First-principles data

## HfZrTi2O8 (space group P-4m2)
LDA+U results
atomic volume: 10.1 Å3/atom

## B<sub>2</sub>NP (space group R3m, no. 160)
PBEsol results
atomic volume: 8.7 Å3/atom

## Mg2CdO3 (space group P-3m1)
LDA results
atomic volume: 10.2 Å3/atom

## titanium orthosilicate (space group Cmmm, no. 65)
rigid-ion Morse (force field) results
atomic volume: 9.4 Å3/atom

## molybdenum tetraboride (space group Immm, no. 71)
PBE results
atomic volume: 8.5 Å3/atom

## PtCoGeSi (space group P2<sub>1</sub>, no. 4)
PET-OMat-S (machine-learned potential) results
atomic volume: 13.8 Å3/atom

## wurtzite gallium arsenide (space group P6<sub>3</sub>mc, no. 186)
Tersoff (force field) results
atomic volume: 22.6 Å3/atom
expt.: GaAs (F-43m): volume 22.59 Å³/atom (diffraction)

## Hf3GeO8 (space group C2/m)
MACE-MPA-0+D3(BJ) (machine-learned potential) results
atomic volume: 11.8 Å3/atom

## BaSrF4 (space group Pmn21)
PBE results
atomic volume: 17.2 Å3/atom

## potassium tantalate (space group P4mm, no. 99)
r2SCAN results
atomic volume: 12.7 Å3/atom
expt.: KTaO3 (Pm-3m): volume 12.69 Å³/atom (298 K, diffraction)

## MgNa<sub>4</sub>Te<sub>2</sub>Cl<sub>2</sub> (space group I4/mmm, no. 139)
LDA results
atomic volume: 24.3 Å3/atom

## Na3AgO (space group Pm-3m)
r2SCAN results
atomic volume: 19.2 Å3/atom

## Al<sub>2</sub>GaAs<sub>3</sub> (space group Imm2, no. 44)
PET-OMAD-S (machine-learned potential) results
atomic volume: 22.9 Å3/atom

## wurtzite zinc oxide
PBE results
atomic volume: 12.4 Å3/atom
expt.: volume 11.80 Å³/atom (diffraction)

## LuY<sub>2</sub>LaO<sub>6</sub> (space group Cm, no. 8)
MACE-MPA-0 (machine-learned potential) results
atomic volume: 14.3 Å3/atom

## lithium orthogermanate (space group Cmcm, no. 63)
LDA results
atomic volume: 9.3 Å3/atom
expt.: volume 9.60 Å³/atom (diffraction)